DFT results

[r2SCAN] TiO₂ [I4/m, #87], substitutional hafnium on the titanium site, substituted fraction x = 1/12: ΔE_sub = -0.90 eV
[LDA (VWN)] Ni₄Al₃In [Im3̄m, #229], substitutional tin on the indium site, substituted fraction x = 1/4: electronic density of states near the Fermi level (within about 0.4 eV) = 0.443 states/eV per atom
[PBEsol] ZrTaC₂ [R3̄m, #166], (112̄0) facet, 6.4 Å thick film: electronic density of states near the Fermi level (within about 0.2 eV) = 0.441 states/eV per atom
[r2SCAN] RuCo₄ [C2/m, #12]: net spin moment = 1.63 Bohr magnetons per atom
[LDA] In₄Te₃ [R3̄m, #166], (101̄1) facet, 3.7 Å thick film (remark: doubtful: it includes the strain energy of another functional's geometry): γ_surf = 0.54 J/m2
[rSCAN] zinc-blende GaP [F-43m], (110) surface, 17.3 Å film: E_vac − E_CBM = 4.31 eV; vs experiment: electron affinity 3.74 eV ((110) face, photoemission ionisation energy less the band gap)
[TPSS] Hg₃Zn₃S₅Se [P3m1, #156], substitutional indium on the zinc site (site 3 of 3), substituted fraction x = 1/9 (remark: doubtful: it includes the strain energy of another functional's geometry): ΔE_sub = 0.93 eV
[LDA] KCu₂VSe₄ [Ama2, #40], substitutional cobalt on the copper site (site 2 of 2), Co doping level: 25%: cell spin magnetic moment = 2 μB, maximum spin magnetic moment on a single atom = 1.545 μB
[r2SCAN] Cu3Sn [P63/mmc], (0001) surface, 8.5 Å film: average nearest-neighbor distance = 2.602 angstrom, slab thickness between the outermost nuclei = 6.760 angstrom, min. internuclear distance = 2.549 angstrom
[TPSS] Sr₂FeH₆ [Fm3̄m, #225], (111) facet, 12.9 Å thick film (remark: doubtful): E_vac − E_CBM = 0.84 eV
[HSE06@PBE] Mo3S5Se [Cm]: calculated E_gap = 1.22 eV
[PBE] Nb₂MnSi₆ [C222, #21], (001) facet, 13.1 Å thick film: electronic density of states near the Fermi level (within about 0.2 eV) = 0.511 states/eV per atom, spin polarisation near the Fermi level = -2.10 %, maximum spin magnetic moment on a single atom = 0.689 μB
[r2SCAN+rVV10] GeSb2Te4 [R3m], sheet, 2 layers (remark: doubtful): valence band maximum below the vacuum level = 4.21 eV
[HSE06@PBE] MgCdSSe [P3m1, #156], (112̄0) facet, 16.7 Å thick film: E_vac − E_CBM = 3.87 eV
[LDA] As₄S₃Se₃, two-dimensional structure (remark: doubtful: it includes the strain energy of another functional's geometry): formation energy per atom = -0.08 eV/atom
[PBEsol] MoPt [P-6m2], neutral Pt-on-Mo antisite, under -1% of biaxial strain in the (0001) plane, 36-atom cell, Pt-rich: defect formation enthalpy ΔHf = -0.54 eV
[TPSS] AlBN₂ [Pmc2₁, #26], substitutional mercury on the aluminum site, Hg doping level: 25%: cell spin magnetic moment = 1 μB, maximum spin magnetic moment on a single atom = 0.238 μB
[r2SCAN] MoS₂, substitutional arsenic on the sulfur site in a sheet, substituted fraction x = 1/24: cell parameter a = 3.195 angstrom, thickness d from the bottommost to the topmost atom = 3.307 angstrom, mean dopant–neighbour distance over the 3 closest atoms = 2.555 angstrom, per-atom area change ΔA/A0 = 0.718 %
[PET-MAD-S 1.6 (machine-learned potential)] In₂Al₂SeS₅ [C2, #5]: bulk modulus B0 = 88 GPa
[HSE06] C, sheet (remark: doubtful): WF = 4.26 eV
[r2SCAN] rhombohedral GaLaO₃ [R3̄c, #167]: volume = 11.8 Å^3/atom; vs experiment: volume 11.91 Å³/atom (diffraction)
[PBE] CuGaSSe [P3m1, #156], (112̄0) facet, 7.7 Å thick film: calculated E_gap = 0.73 eV; vs experiment: bulk CuGaSSe (I-42d): band gap 2.08 eV (experimental value quoted from Samanta)
[PBEsol] MoCoNi₃Si₇ [R3m, #160], neutral molybdenum-on-silicon antisite (site 7 of 7), simulation box of 36 atoms: electronic density of states near the Fermi level (within about 0.4 eV) = 0.460 states/eV per atom
[PBE] CaAgP [P6̄2m, #189], substitutional cadmium on the silver site, substituted fraction x = 1/9 (remark: doubtful: it includes the strain energy of another functional's geometry): ΔE_sub = 0.93 eV
[PBEsol] CuGaS2 [R-3m], Hg substituting for Ga, 1 in 7: electronic density of states near the Fermi level (within about 0.4 eV) = 0.379 states/eV per atom
[RPBE] SiGeS₄O₁₂ [P1̄, #2] (remark: doubtful: it includes the strain energy of another functional's geometry): formation energy per atom = -1.10 eV/atom
[PET-OMat-S+D3(BJ) (machine-learned potential)] PbSn3O4 [Amm2], sheet, 1 layer: cleavage energy = 0.50 J/m2
[r2SCAN] FeTaO4 [P21/c], (001) surface, 5.1 Å film (remark: not the ground state): average nearest-neighbor distance = 1.877 angstrom, slab thickness between the outermost nuclei = 4.189 angstrom, min. internuclear distance = 1.859 angstrom
[PBEsol] HfZr4TiN6 [Cm]: electronic density of states near the Fermi level (within about 0.4 eV) = 0.293 states/eV per atom
[HSE06@PBE] Cd₂SSe [P3m1, #156], (112̄0) facet, 4.3 Å thick film: calculated direct band gap = 3.063 eV
[PET-OMAD-S (machine-learned potential)] PbSnSSe [Pmm2, #25], neutral sulfur-site vacancy, 32-atom supercell, elemental reference states: defect formation enthalpy ΔHf = 1.85 eV
[BLYP+D3(BJ)] beta-Si₃N₄, substitutional carbon on the nitrogen site (site 1 of 2), substituted fraction x = 1/24 (remark: doubtful: it includes the strain energy of another functional's geometry): ΔE_sub = 3.62 eV